First-principles data

InAl2PAs2 (Imm2) by GGA-PBE => minimum optical phonon frequency ω_min at the Γ point (imaginary modes negative) 75.92 cm-1, mean high-frequency relative permittivity 10.18, directionally averaged long-wavelength refractive index 3.191
Ti5Te4 (I4/m) by PBE+SOC => mean density of states in a window of roughly ±0.2 eV centred on EF 0.783 states/eV per atom
GeO2 (C222_1), (001) biaxial strain, ε = +2% by GGA-PBEsol => maximum distance from O to its first-shell neighbors 1.756 angstrom, out-of-plane strain normal to (001) -0.482 %
CoCu3 (R-3m), (11-20) biaxial strain, ε = -1.5% by GGA-PBEsol => cell volume per atom 11 A^3/atom
ordered Hf0.25Ti0.75O2 (Cm) by GFN1-xTB (tight binding) => theoretical direct band gap 1.976 eV
TiWN (P3m1), -1.5% uniaxial strain along [0001] by revPBE => mean density of states in a window of roughly ±0.2 eV centred on EF 0.403 states/eV per atom, Fermi-surface average of vF 5.283 10⁵ m/s
scheelite LaNbO4, +1.5% shear, axes [110] and [001] by GGA-PBE => theoretical direct band gap 4.220 eV [observed: unstrained LaNbO4 (monoclinic fergusonite, C2/c): band gap = 4.35 eV (powder, UV-vis diffuse reflectance)]
CoO (I-4m2), +1.2% shear, axes [110] and [001] by LDA+U => largest on-site spin moment 2.562 Bohr magnetons [observed: unstrained CoO (Fm-3m): ordered moment = 3.8 μB (for Co, bulk)]
InAlN2 (Cm), +3% uniaxial strain along [100], other dimensions held by HSE06+D3(BJ) => theoretical bandgap energy 2.4 eV [observed: Al0.5In0.5N (alloy, wurtzite, P63mc): optical gap = 2.56 eV (film, sputtered on sapphire, degenerate n-type 10^20-10^21 cm-3, Burstein-Moss shifted)]
otavite (CdCO3) (R-3c), (10-10) biaxial strain, ε = -3.6% by PBE+D3 => E_strain 12.31 meV/atom, average of the two in-plane principal stresses (tension taken as positive) -4.729 GPa
Cu2InSb (Pmma), on the lattice of Ni2InSb by GGA-PBE => average nearest-neighbor distance 2.588 angstrom, average distance from the Cu site to its 8 nearest neighbors 2.615 angstrom
InGa2Al5N8 (P-42m), biaxially strained by -1.5% in the (001) plane, cell otherwise fixed by GGA-PBE => average nearest-neighbor distance 1.913 angstrom, shortest Al–neighbor distance in the first coordination shell 1.886 angstrom, maximum distance from Al to its first-shell neighbors 1.899 angstrom
Ga2B2N3P (Pmm2) by r²SCAN+D3(BJ) => mean density of states in a window of roughly ±0.2 eV centred on EF 0.166 states/eV per atom
Ti2SiPb (P-6m2) by GGA-PBEsol => crystal density 7.154 g/cm3, average nearest-neighbor distance 2.616 angstrom, unit-cell edge length a 3.472 angstrom, length of lattice vector c 7.359 angstrom, average distance from the Pb site to its 6 nearest neighbors 2.967 angstrom
LaAg3Si2 (P6/mmm) by GGA-PBEsol => unit-cell edge length a 5.711 angstrom, length of lattice vector c 4.045 angstrom, crystal density 7.538 g/cm3, average nearest-neighbor distance 2.724 angstrom
ordered W0.5Mo0.5Al5 (P312) by RPBE+SOC => mean density of states in a window of roughly ±0.4 eV centred on EF 0.200 states/eV per atom
O3-type NaCrS2 (R-3m), (0001) biaxial strain, ε = -1% by MACE-MPA-0 (machine-learned potential) (remark: without LO-TO splitting) => top zone-centre optical mode 304 cm-1
ordered Sn0.5Ge0.25Si0.25 (Pmm2), (100) biaxial strain, ε = +1.5% by rSCAN => mean density of states in a window of roughly ±0.2 eV centred on EF 0.047 states/eV per atom
SbVS4, isolated sheet, same cell size and shape as SbVSe4 by GGA-PBE => mean density of states in a window of roughly ±0.2 eV centred on EF 0.447 states/eV per atom, spin polarisation near the Fermi level 45.96 %, largest on-site spin moment 0.464 Bohr magnetons
cubic diamond (C), (001) biaxial strain, ε = -1% by PBE+D4 => cell volume per atom 6 A^3/atom [observed: unstrained C (Fd-3m): volume = 5.67 Å³/atom (diffraction)]
Sn2Ge3SiN8 (Pm), -1% biaxial strain in the (001) plane by PET-MAD-S 1.6 (machine-learned potential) => cell volume per atom 13 A^3/atom
AgPO3 (Fd-3m) by GGA-PBEsol => average electron effective mass 0.32 mₑ
Cu2GaAlO4 (P-3m1) by GGA-PBE => bulk elastic modulus 159 GPa
YAl3In2N6 (P3m1) by GGA-PBEsol => crystal density 6.246 g/cm3, average nearest-neighbor distance 2.169 angstrom, unit-cell edge length a 3.115 angstrom, length of lattice vector c 15.30 angstrom, average distance from the In site to its 6 nearest neighbors 2.285 angstrom
Li3VNi3O8 (R-3m) by GGA-PBEsol (remark: doubtful: it includes the strain energy of another functional's geometry) => formation energy per atom -1.5 eV per atom
PtTe2, isolated sheet, uniaxial strain of +0.75% parallel to the shortest primitive vector by GGA-PBEsol => ionization potential 4.7 eV
Sn3TiS4Se4 (P-3m1) by LDA (remark: doubtful: the gap is so narrow that the bands may be inverted) => hole effective mass (harmonic mean over directions) 0.554 mₑ
PbCaTiSnO6 (F-43m), same cell size and shape as PbCaHfSnO6 by GGA-PBE => theoretical bandgap energy 2.4 eV
WMo2 (P-3m1), (0001) biaxial strain, ε = +2.4% by EAM (force field) => minimum optical phonon frequency ω_min at the Γ point (imaginary modes negative) 150.1 cm-1
Sn3Ge3Si6N16 (P1) by GGA-PBEsol (remark: doubtful) => hole effective mass (harmonic mean over directions) 1.699 mₑ
beta-K2CO3 by HSE06@PBE => theoretical bandgap energy 5.9 eV
Ga4Te2SeS (P3m1) by PBE+D3(BJ) => unit-cell edge length a 3.902 angstrom, length of lattice vector c 16.05 angstrom, crystal density 5.063 g/cm3, average nearest-neighbor distance 2.495 angstrom, shortest S–neighbor distance in the first coordination shell 2.437 angstrom, maximum distance from S to its first-shell neighbors 2.437 angstrom